Computed values

formula, symmetry, system, experimental value, theory, remark, average volume per atom [A^3/atom]
SrRh6Sn3P, "P-6m2, no. 187", -, -, r2SCAN, -, 17.4
Ni5In3, "Cmmm, no. 65", +0.8% isotropic strain within the (010) plane, -, SevenNet-l3i5 (machine-learned potential), -, 14.5
YFeIn5, "P4/mmm, no. 123", -, -, r2SCAN, -, 22.8
CoNi3S4, "P-43m, no. 215", -, -, SOGGA, -, 15.5
CaIn2O4, "I4/mmm, no. 139", -, -, r2SCAN+D3(BJ), -, 13.0
Fe3Co4Ni5, Pmm2, +1.5% biaxial strain in the (001) plane, -, EAM (force field), -, 11.2
TaCoSi, "Pnma, no. 62", -, -, LDA, -, 12.7
C4H6N6O3, "C2/c, no. 15", -, "volume 9.76 Å³/atom (100 K, diffraction)", r2SCAN+D3(BJ), -, 9.4
In3Co3V2O14, "Cm, no. 8", -, -, PBE+U, -, 14.3
C4H2N2Te4, "P21/c, no. 14", 4.5 GPa, -, LDA, -, 14.8
GaTaO4, Cmmm, -, -, HSE06, -, 10.9
ordered MoS1.5Se0.5, "R3m, no. 160", -, -, rVV10, -, 19.1
Hf2Al2C3, "C2/m, no. 12", -, -, r2SCAN, -, 12.6
Sn4PbZnSe6, "C2/m, no. 12", -, -, PBEsol, -, 25.5
Nb6C5N, "P-31m, no. 162", -, -, PBEsol, -, 10.9
epsilon-FeSi, "P213, no. 198", 4 GPa, -, PET-OMat-S (machine-learned potential), -, 10.8
Sc3GaAl3N7, "R3m, no. 160", "ε_[1-100] = +2%, uniaxial", -, r2SCAN, -, 9.9
LuBiSi2O7, "C2, no. 5", -, -, MACE-MPA-0 (machine-learned potential), -, 13.4
CdSn4S2Te3, "I4/mmm, no. 139", -, -, HSE06, -, 28.8
rhombohedral LiNbO3, "R3c, no. 161", -, volume 10.55 Å³/atom (diffraction), r2SCAN, -, 10.8
Ti2CoAl2, "R3m, no. 160", -, -, EAM (force field), -, 16.1
CH3N3O2Se, "P-1, no. 2", +0.8% isotropic strain within the (010) plane, -, rVV10, -, 11.9
AlInBi4Se8, "P2/m, no. 10", "ε_[100] = +2%, uniaxial", -, PBEsol, doubtful: it relaxed to a cell whose proportions differ from the given one's by over 8%, 26.0
AuGe4, "P3121, no. 152", -, -, SevenNet-0 (machine-learned potential), doubtful: it relaxed to a cell whose proportions differ from the given one's by over 8%, 20.4
CsScSe2, "C2/c, no. 15", -, -, SOGGA, -, 36.9
Fe13Co2, "C2/m, no. 12", -, -, PET-OMat-S (machine-learned potential), -, 11.5
Ta5Ag3, "C2/m, no. 12", -, -, r2SCAN, -, 17.8
Ga2AlN3, "Cm, no. 8", "Cm chemical order, 50% hetero-pairs", -, r2SCAN, -, 11.1
La3SnN2, I4/mmm, -, -, BEEF-vdW, -, 24.9
MgV5O12, C2, -, -, MACE-MPA-0 (machine-learned potential), -, 14.3
tetragonal CHN, "I4mm, no. 107", -, -, PET-OMAD-S+D3(BJ) (machine-learned potential), -, 12.3
Ru4PtGa5, "P4/mmm, no. 123", -, -, PET-MAD-S 1.6 (machine-learned potential), -, 13.7